Calculated properties

In3Nd5Ca [No. 189]; r2SCAN; bulk modulus: 46 GPa
Ta16LuBa7O48 [No. 8]; B3LYP; energy of formation: -3.29 eV per atom
Zr3Hf2N4 [No. 12], (31-2) face; r2SCAN; surface energy: 1.60 J/m²
Ca3Co2O7 [Cmc21]; r2SCAN; volume: 10.8 Å³ per atom
Co3MnB4 [No. 6]; r2SCAN; largest atomic moment: 2.19 μB; magnetisation: 0.42 T; size of the spin polarisation at Fermi level: 64 %; lead of parallel spins over the best other order: 12 meV per magnetic atom [experimental value: Co0.75Mn0.25B (alloy, Pnma): saturation moment per atom = 0.2646 μB (VSM)]
ScBC [No. 63]; r2SCAN+rVV10; bulk modulus: 158 GPa
Sc2GaTe [P63/mmc]; r2SCAN+rVV10; bulk modulus: 68 GPa
Sm3GaO6 [Cmc21]; r2SCAN (remark: 4f moments left out); net moment: 0.00 μB per atom
BiNi2Y5 [No. 140], (001) face, no spin; r2SCAN; work function: 3.76 eV
SnZnCu2S4 [No. 82], (213) face; r2SCAN (remark: may be polar); surface energy: 0.55 J/m²
Nb2CuO6 [No. 60]; r2SCAN+U; volume: 11.3 Å³ per atom [experimental value: volume = 11.26 Å³/atom (diffraction)]
Pt3Hf [No. 59], (021) face; r2SCAN; work function: 4.65 eV
NbHfNa3Si3O12 [No. 9]; r2SCAN+rVV10; volume: 12.9 Å³ per atom
In3GaN4 [Cm]; r2SCAN; density: 6.74 g/cm³; energy above competing phases: 47 meV/atom; cohesive energy: 3.84 eV/atom
Mo3W2 [No. 139], (110) face; learned potential, on a structure that it relaxed and DFT didn't; adsorption energy of CO by a learned potential, on a structure that it relaxed and DFT didn't: -1.75 eV
Ru2BaO8 [No. 12]; r2SCAN; density: 4.31 g/cm³; energy above competing phases: 100 meV/atom; cohesive energy: 4.66 eV/atom; states at Fermi level: 0.57 per eV per atom
ErRhGa [Pnma]; r2SCAN; density: 10.26 g/cm³; energy above competing phases: -49 meV/atom; states at Fermi level: 0.53 per eV per atom
CaSrNaSi4O10F [No. 2], (110) face; r2SCAN; surface energy: 0.94 J/m²
In3Zr10Sb3 [No. 189]; r2SCAN; calculated band gap: 0.00 eV
Hf2Nb2C3 [R-3m]; r2SCAN; energy of formation: -0.87 eV per atom
TcV3B4 [No. 44]; r2SCAN; net moment: 0.00 μB per atom
Ba3Y2O6 [I4/mmm]; HSE06; volume: 18.6 Å³ per atom
IrAsTe [No. 198]; HSE06; calculated band gap: 1.48 eV
A15 Nb3Te; r2SCAN+rVV10; energy of formation: -0.26 eV per atom